DFT results

compound, space group, system, experiment, functional, theoretical smallest direct gap [eV]
W2Mo2S3Se5, "Cm, #8", -1% biaxial strain parallel to (100), -, r²SCAN+rVV10, 1.387
ZrPtS4, "P2/m, #10", "(100) biaxial strain, ε∥ = -3%, ε⊥ = 0", -, HSE06@PBE, 1.454
LaNbO4, "P-4m2, #115", -, "LaNbO4 (C2/c): optical gap = 4.35 eV (from a fit that allows for excitons, at an unstated temperature, by diffuse reflectance, on a powder)", PBEsol, 2.050
KI, "P6_3/mmc, #194", 3 GPa, "KI (rocksalt, Fm-3m) at ambient pressure: band gap = 6.2 eV", GW (G0W0@PBE), 6.082
ordered Ge0.3125Si0.6875, "Pm, #6", -0.5% biaxial strain parallel to (001), -, GFN1-xTB (tight binding), 0.375
layered LiCoO2, "R-3m, #166", -1.5% biaxial strain parallel to (11-20), -, HSEsol, 4.211
ordered InP0.2As0.8, "Cm, #8", "(001) biaxial strain, ε∥ = -4.5%, ε⊥ = 0", -, HSEsol, 0.860
KLaTi2O6, "I-42m, #121", constrained to the KLaZr2O6 lattice, -, optB88-vdW, 1.594
Pb2ZrTiO6, "Imm2, #44", applied [001]–[010] shear of +1.5%, -, PBEsol, 2.776
GaAl2AsSb2, P3m1, "-2.25% biaxial strain in the (0001) plane, other dimensions held", -, B3PW91, 1.244
HfZrGe2O8, "I-4, #82", -, -, PBEsol, 3.901
HfSiO4, Cmmm, -, -, GW (G0W0@LDA), 3.977
4H-Ge, -, "(10-10) biaxial strain, ε∥ = +3%, ε⊥ = 0", -, PBEsol0, 0.809
InBP2, "P-4m2, #115", -, -, PW91, 0.542
Sr2MgWO6, I4/m, -, "optical gap = 3.6 eV (at room temperature, from the onset of optical absorption)", HSE06@PBE, 4.820
BaSrBi4O12, "P2/m, #10", -, -, PBE0@PBE, 3.527
B4N3As, "Pmm2, #25", -, -, LDA, 0.577
InGaO3, "R-3, #148", +0.8% [0001] uniaxial strain, "unstrained InGaO3 (β-Ga2O3 type, C2/m): band gap = 3.3 eV (approximate)", PBEsol, 1.872
RbLiTa2O6, "Fm-3m, #225", 10 GPa, -, HSE06@PBE, 4.089
rutile HfO2, P42/mnm, -3% uniaxial strain along [100], unstrained HfO2 (phase not stated): smallest direct gap = 5.9 eV, HSE06, 5.730
Na2CdSe2O6, R-3m, -, -, r2SCAN, 4.402
ordered InSe0.5S0.5, -, 2D sheet, -, HSE06@PBE, 2.340
ordered WSe0.25Te1.75, "P3m1, #156", -, -, HSEsol, 0.994
stishovite (SiO2), P42/mnm, +1.2% uniaxial strain along [110], "unstrained SiO2 (P42/mnm): optical gap = 8.75 eV (single crystal, 290 K, optical absorption threshold)", HSE06@PBE, 7.046